{"compound": "PbCdS2", "space_group": "Cm", "system": "-2.25% uniaxial strain along [001], other dimensions held", "method": "HSE06@PBE", "calculated band gap [eV]": 1.57}
{"compound": "HfTiO4", "space_group": "I41md", "system": "+1.5% biaxial strain in the (001) plane", "lab value": "HfTiO4 (orthorhombic, Pbcn): optical gap = 3.42 eV (film, annealed, indirect allowed transition, XPS Hf:Ti 0.38:0.62, optical absorption)", "method": "DFT-LDA", "calculated band gap [eV]": 2.36}
{"compound": "LiBiHf2O6", "space_group": "P4/mmm, #123", "system": "using the LiBiTi2O6 cell parameters", "method": "HSE", "calculated band gap [eV]": 3.72}
{"compound": "HfSi3O8", "space_group": "R3m, #160", "method": "HSE06@PBE", "calculated band gap [eV]": 6.11}
{"compound": "ordered Hf0.5Zr0.5VSiGe", "space_group": "Pmm2, #25", "method": "GGA-PBEsol", "calculated band gap [eV]": 0.00}
{"compound": "Pd6GeSi2", "space_group": "P-6, #174", "method": "PW91", "calculated band gap [eV]": 0.00}
{"compound": "rhombohedral BaTiO3", "lab value": "BaTiO3 (P4mm): band gap = 3.2 eV", "method": "GW (G0W0@LDA)", "calculated band gap [eV]": 4.34}
{"compound": "SnSiO4", "space_group": "P-6m2", "system": "on the lattice of GeSiO4", "method": "GGA-PBEsol", "calculated band gap [eV]": 4.82}
{"compound": "HfSSe", "space_group": "R3m, #160", "system": "+2.4% uniaxial deformation along [1-100], cell otherwise fixed", "method": "r²SCAN", "calculated band gap [eV]": 0.46}
{"compound": "CoNiO2", "space_group": "R-3m, #166", "system": "-2.4% biaxial strain parallel to (0001)", "method": "GGA-PBEsol", "calculated band gap [eV]": 0.00}
{"compound": "ordered Cd0.5Zn0.5S0.5Se0.5", "space_group": "P3m1, #156", "system": "+3% biaxial (11-20) strain at constant perpendicular cell length", "lab value": "Cd0.5Zn0.5S0.5Se0.5 (wurtzite, P63mc): band gap = 2.45 eV (film, 300 K, optical transmission)", "method": "HSE06@PBE", "calculated band gap [eV]": 1.36}
{"compound": "Cs2Se", "space_group": "P63/mmc, #194", "system": "at 1 gigapascals", "method": "GW (G0W0@PBEsol)", "calculated band gap [eV]": 3.39}